trigonal La3O4 (space group P-3m1) by DFT (r2SCAN) -> energy of formation -3.5 eV/atom
monoclinic Cu3Al4O8 (space group P21/c) by r²SCAN+U -> energy of formation -2.5 eV/atom
rhombohedral Sr2InRuO6 (space group R-3) by DFT (r2SCAN) -> energy of formation -2.2 eV/atom
rhombohedral Li6Pt2Cu (space group R-3m) by DFT (r2SCAN) -> energy of formation -0.4 eV/atom
KPd4Se2F4 (space group P-42m) by DFT (r2SCAN) -> energy of formation -1.3 eV/atom
Ba4Nb6O13 (space group I4/mmm) by DFT (r2SCAN) -> energy of formation -2.9 eV/atom
monoclinic ordered CuGaTe0.0625SeS0.9375 (space group P2) by r²SCANh -> energy of formation -0.7 eV/atom
hexagonal CsTiTa2S6 (space group P63/mcm) by DFT (r2SCAN) -> energy of formation -1.4 eV/atom
orthorhombic Sc4Sb3Te (space group Cmmm) by r²SCAN+rVV10 -> energy of formation -1.2 eV/atom
triclinic CdSn3O7 (space group P-1) by hybrid DFT (HSE06) -> energy of formation -1.5 eV/atom
Ta5Se2 (space group P4/mnc) by r²SCAN+rVV10 -> energy of formation -0.5 eV/atom
Zr5Sb3O (space group P63/mcm) by DFT (r2SCAN) -> energy of formation -1.2 eV/atom
Lu2Sc4ReN8 (space group C2/m) by DFT (r2SCAN) -> energy of formation -1.6 eV/atom
trigonal HoAlTeO6 (space group P312) by r²SCAN+rVV10 -> energy of formation -2.7 eV/atom
orthorhombic MnW6ReSe16 (space group Amm2) by r²SCAN+rVV10 -> energy of formation -0.5 eV/atom
TiTaN (space group P21/m) by DFT (r2SCAN) -> energy of formation -1.3 eV/atom
orthorhombic ordered TiTa0.5Nb0.5ReAu (space group Pmma) by DFT (r2SCAN) -> energy of formation -0.5 eV/atom
monoclinic Mg22Ti6O27 (space group P2/m) by DFT (r2SCAN) -> energy of formation -2.8 eV/atom
CoSn-type NiIn by DFT (r2SCAN) -> energy of formation -0.2 eV/atom; vs measured: formation enthalpy -47.35 kJ/mol, or -0.2454 eV/atom (298.15 K, experimental value quoted from Schmid)
ZnBeSnGeN4 (space group Pc) by DFT (r2SCAN) -> energy of formation -0.4 eV/atom
trigonal V6C5 by DFT (r2SCAN) -> energy of formation -0.7 eV/atom
monoclinic ordered Mg0.8Cd0.2O (space group P21/m) by r²SCANh -> energy of formation -2.5 eV/atom
monoclinic ordered In0.5GaAl0.5O3 (space group C2/c) by r²SCAN+rVV10 -> energy of formation -2.4 eV/atom
rhombohedral CsNi3In4 (space group R-3m) by r²SCAN+rVV10 -> energy of formation -0.2 eV/atom
monoclinic NiPdF8 (space group C2) by r²SCAN+rVV10 -> energy of formation -1.5 eV/atom
trigonal InCr6Te8 (space group P-3m1) by DFT (r2SCAN) -> energy of formation -0.4 eV/atom
tetragonal CdSb2O4 (space group P42/mbc) by DFT (r2SCAN) -> energy of formation -1.4 eV/atom
rhombohedral Ti4Ge2N3 (space group R-3m) by DFT (r2SCAN) -> energy of formation -1.4 eV/atom
tetragonal RaAg2GeSe4 (space group I-42m) by DFT (r2SCAN) -> energy of formation -0.8 eV/atom
trigonal MgAs2O6 (space group P-31m) by r²SCAN+rVV10 -> energy of formation -1.8 eV/atom
monoclinic ZrNb3N5 (space group Cm) by DFT (r2SCAN) -> energy of formation -1.4 eV/atom
rhombohedral Ti2TaP6TeO24 (space group R3) by r²SCANh -> energy of formation -2.5 eV/atom